Q: What does HSE06+D3(BJ) give for a N dopant on a Se site (site 2 of 4) in monoclinic BiSb<sub>3</sub>Se<sub>4</sub>Te<sub>2</sub> (Cm, no. 8) (substitution level 1/12)?
A: The calculated widest gap near the Fermi level is 0.804 eV and the calculated gap between filled and empty levels is 0.000 eV.

Task: estimate the r²SCAN result for a (010)-oriented surface of orthorhombic VPd<sub>6</sub>Cu<sub>5</sub> (Cmmm, no. 65) (5.8 Å thick).
Answer: calculated band gap 0.00 eV

Task: estimate the rVV10 result for a two-dimensional crystal of trigonal Zr<sub>3</sub>S<sub>5</sub>Te (P31m, no. 157) (3 layers thick).
Answer: cleavage energy 0.36 J/m2

Task: estimate the HSE result for tetragonal CrIr<sub>8</sub> (I4/mmm, no. 139).
Answer: density of states within about 0.4 eV of the Fermi level 0.681 states/eV per atom

Q: What does HSE give for a neutral Y-on-Hf antisite defect in monoclinic Y<sub>2</sub>HfZrN<sub>4</sub> (P2/m, no. 10) (relative to the pure elements, supercell of 32 atoms) (remark: doubtful: it includes the strain energy of another functional's geometry)?
A: The formation energy is 0.04 eV.

Q: What does Stillinger-Weber (force field) give for monoclinic Hg<sub>3</sub>CdTe<sub>4</sub> (Pc, no. 7)?
A: The elastic Debye temperature is 149.3 K.

Task: estimate the HISS+SOC result for a (001)-oriented surface of monoclinic CsAu<sub>2</sub>F<sub>7</sub> (C2/c, no. 15) (12.6 Å thick).
Answer: calculated smallest direct gap 5.053 eV

Task: estimate the SOGGA result for a (001)-oriented surface of tetragonal ScW (P4/nmm, no. 129) (7.5 Å thick) (remark: doubtful: it includes the strain energy of another functional's geometry).
Answer: surface energy 0.89 J/m2

Task: estimate the GGA-PBEsol result for a (11-20)-oriented surface of trigonal MgSnCoF<sub>6</sub> (P312, no. 149) (8.0 Å thick).
Answer: largest spin moment on one atom 2.596 μB

Q: What does r2SCAN+rVV10 give for trigonal Ca<sub>6</sub>Pt<sub>2</sub>Au (P-31m, no. 162)?
A: The density of states within about 0.4 eV of the Fermi level is 0.494 states/eV per atom.

Task: estimate the r2SCAN+rVV10 result for a Bi dopant on a Te site (site 7 of 8) in monoclinic MgCd<sub>6</sub>HgTe<sub>8</sub> (Pm, no. 6) (substitution level 1/16) (remark: doubtful: the moment doesn't fit the electron count, so bands are partly filled on this k-mesh).
Answer: net spin moment of the cell 0.778 μB and largest spin moment on one atom 0.230 μB

Task: estimate the GGA-PBEsol result for an I dopant on a Se site (site 3 of 3) in rhombohedral magnesium selenide (R3m, no. 160) (substitution level 1/12) (remark: doubtful: the moment doesn't fit the electron count, so bands are partly filled on this k-mesh).
Answer: net spin moment of the cell 0.778 μB and largest spin moment on one atom 0.037 μB

Q: What does PET-MAD-S 1.6 (machine-learned potential) give for a (10-10)-oriented surface of hexagonal Ti<sub>6</sub>CuGa<sub>2</sub> (P-62m, no. 189) (6.3 Å thick)?
A: The surface energy is 2.21 J/m2.

Q: What does r²SCAN give for Te substituting for P in CuPS (Pnma) (1 in 8)?
A: The density of states within about 0.4 eV of the Fermi level is 0.145 states/eV per atom.

Task: estimate the r2SCAN+D3(BJ)-ATM result for an Ir dopant on an In site in hexagonal InGaO<sub>3</sub> (substitution level 1/8).
Answer: calculated widest gap near the Fermi level 1.691 eV and calculated gap between filled and empty levels 0.468 eV
Experimentally, undoped InGaO3 (β-Ga2O3 type, C2/m) has a band gap of 3.3 eV (approximate).

Task: estimate the r²SCAN result for a (110) film of VFeGa (about 10 Å thick, with Zn for the outermost Ga) (remark: doubtful).
Answer: work function 4.82 eV

Q: What does SevenNet-0 (machine-learned potential) give for MgFe6P4 (P-6m2)?
A: The shear modulus (Hill average) is 33.34 GPa, the Young's modulus (Hill average) is 92.65 GPa, the elastic constant C11 is 171.6 GPa, the elastic constant C12 is 116.3 GPa, the elastic constant C13 is 131.0 GPa and the elastic constant C33 is 155.4 GPa.

Task: estimate the r²SCAN result for a Pt dopant on a vanadium site in A15 V<sub>3</sub>Ir (substitution level 1/24).
Answer: density of states within about 0.4 eV of the Fermi level 0.776 states/eV per atom

Q: What does r²SCAN give for a (110)-oriented surface of orthorhombic Co<sub>3</sub>Si (Cmcm, no. 63) (14.2 Å thick)?
A: The mean distance to the nearest neighbour is 2.317 Å, the distance between the film's outermost nuclei is 13.02 Å and the shortest distance between two atoms is 2.277 Å.

Q: What does LDA give for a Te dopant on a S site (next to 2 S) in monoclinic KTlS<sub>3</sub> (Cc, no. 9) (substitution level 1/18) (remark: doubtful: it includes the strain energy of another functional's geometry)?
A: The substitution energy is 0.22 eV.

Task: estimate the r²SCAN result for tetragonal Mg<sub>3</sub>IrAu<sub>2</sub> (P4/mmm, no. 123).
Answer: formation energy -0.53 eV/atom

Task: estimate the r²SCAN result for orthorhombic Nb<sub>5</sub>Co (Cmmm, no. 65).
Answer: volume 16.6 Å³/atom

Task: estimate the optB88-vdW result for an As dopant on an O site (next to 1 Si) in sillimanite (Al<sub>2</sub>SiO<sub>5</sub>) (substitution level 1/20).
Answer: calculated widest gap near the Fermi level 2.413 eV and calculated gap between filled and empty levels 0.193 eV
In experiments on undoped Al2SiO5 (Pnma), the band gap is 9.1 eV (single crystal, XPS valence edge plus core-level electron energy loss onset).

Task: estimate the r²SCAN result for the (110) surface of Sc2Zr3C4 (C2/m) (12.5 Å film).
Answer: mean distance to the nearest neighbour 2.191 Å, distance between the film's outermost nuclei 11.70 Å and shortest distance between two atoms 2.020 Å